Calculated properties

crystal; space group; case; method; remark; result; measured
hexagonal MoTe2; -; at 0.5 GPa; DFT (LDA); without LO-TO splitting; ω_max(Γ) 293 cm^-1; MoTe2 (P63/mmc) at ambient pressure: highest zone-centre phonon 290 cm⁻¹ (micro-Raman)
barium lead titanium oxide (BaPbTi2O6); No. 38; +1.5% biaxial strain in the (001) plane; PET-OMAD-S+D3(BJ) (machine-learned potential); -; average volume per atom 12.5 A^3/atom; -